Computed values

At the vdW-DF level, cubic PZO (#221) shows a volume of 15.1 Å³/atom. As measured, PbZrO3 (Pbam) has a volume of 14.27 Å³/atom (100 K, diffraction). At the MACE-MPA-0 (machine-learned potential) level, NiCoC2 (#123) shows a volume of 7.8 Å³/atom. At the PET-MAD-S 1.6 (machine-learned potential) level, ReMoS2Te2 (#44) (+2% (010) biaxial strain) shows a volume of 22.3 Å³/atom. At the PW91 level, B1 magnesia shows a volume of 9.8 Å³/atom. Experiment gives it a volume of 9.34 Å³/atom (300 K, diffraction). At the DFT-PBEsol level, yttrium orthoaluminate (#74) (+1.5% uniaxial deformation along [001]) shows a volume of 10.1 Å³/atom. When unstrained YAlO3 (P63/mmc) is measured, the volume is 12.34 Å³/atom (diffraction). At the PET-OMat-S (machine-learned potential) level, AlAgLi2N2 (#31) (pressurized to 12 GPa) shows a volume of 9.7 Å³/atom. At the PET-OMat-S (machine-learned potential) level, CdCu2SiTe4 (#121) (pressurized to 4 GPa) shows a volume of 26.7 Å³/atom. At the Stillinger-Weber (force field) level, ordered Cd0.4Zn0.6S (#160) shows a volume of 21.7 Å³/atom. At the DFT-PBEsol level, tantala (#65) shows a volume of 13.8 Å³/atom. Experimentally, Ta2O5 (Pmmm) has a volume of 12.73 Å³/atom (diffraction). At the PET-OMat-S (machine-learned potential) level, Ni6FeCo (#225) shows a volume of 10.9 Å³/atom. According to PET-OMAD-S (machine-learned potential), ordered In0.5Ga0.5As0.5Sb0.5 (#6) has a volume of 28.4 Å³/atom. According to DFT-PBE, D022 Ni3V (pressurized to 4 GPa) has a volume of 11.0 Å³/atom. Experimentally, Ni3V (I4/mmm) at ambient pressure has a volume of 11.14 Å³/atom (diffraction). According to GFN1-xTB (tight binding), wurtzite indium(III) arsenide has a volume of 28.1 Å³/atom. In experiments on InAs (F-43m), the volume is 27.79 Å³/atom (diffraction). According to DFT-PBEsol, TlGa3AlAs5 (R3m) has a volume of 24.2 Å³/atom. At the DFT-r2SCAN level, AlCuNF (#156) shows a volume of 11.7 Å³/atom. At the PET-OMat-S (machine-learned potential) level, WCrN2 (#166) (remark: not the ground state) shows a volume of 9.5 Å³/atom. According to DFT-PBE, Ba2CsBr5 (#140) has a volume of 40.6 Å³/atom. Experiment gives Ba2CsBr5 (P21/c) a volume of 37.36 Å³/atom (diffraction). At the PET-MAD-S 1.6+D3(BJ) (machine-learned potential) level, zinc-blende indium(III) phosphide (#216) (+1% uniaxial deformation along [111]) shows a volume of 25.5 Å³/atom. In experiments on unstrained InP (F-43m), the volume is 25.27 Å³/atom (diffraction). According to DFT-PBE, BVSi2 (R3m) (at 4 GPa) has a volume of 12.2 Å³/atom. At the PBE+U level, CdMnTe2 (Cm) shows a volume of 35.0 Å³/atom. At the SevenNet-0+D3(BJ) (machine-learned potential) level, ordered HgCl0.5I0.5 (#107) (+3% uniaxial deformation along [110]) shows a volume of 32.2 Å³/atom. At the rev-vdW-DF2 level, t-hafnia (+4.5% (001) biaxial strain) shows a volume of 11.7 Å³/atom. As measured, unstrained HfO2 (P21/c) has a volume of 11.53 Å³/atom (diffraction). At the rVV10 level, Sc2AlN3 (P-3m1) (+1% uniaxial strain along [11-20]) shows a volume of 10.7 Å³/atom. At the DFT-PBEsol level, Cu3TiO4 (#10) shows a volume of 11.3 Å³/atom. At the DFT-PBE level, GeSc2Se2Te2 (#119) (-1.6% (001) biaxial strain) shows a volume of 25.9 Å³/atom. According to SevenNet-0 (machine-learned potential), Al2In2NAs3 (#6) (+2.4% uniaxial deformation along [100]) has a volume of 21.7 Å³/atom. At the MACE-MPA-0 (machine-learned potential) level, LaScO3 (P3m1) shows a volume of 14.3 Å³/atom. When LaScO3 (Pnma) is measured, the volume is 13.31 Å³/atom (diffraction). At the optB88-vdW level, Pt2AgZn (Pmmm) (+1% biaxial strain in the (100) plane) shows a volume of 15.9 Å³/atom. At the DFT (LDA) level, CrSe2 (P63/mmc) (+2% biaxial strain in the (0001) plane) shows a volume of 18.4 Å³/atom. According to DFT-PBE, rutile molybdenum dioxide (#136) (remark: doubtful: the cells may be in different spin or electronic states, so their differences needn't come from the stated change) has a volume of 11.6 Å³/atom. In experiments on MoO2 (P42/mnm), the volume is 11.02 Å³/atom (diffraction). According to PBE+D2, NaCl (P63/mmc) (started as wurtzite) has a volume of 28.1 Å³/atom. Measurements on NaCl (Fm-3m) find a volume of 21.99 Å³/atom (293 K, diffraction). According to DFT-PBE, Al2Au2YK (#8) has a volume of 23.0 Å³/atom.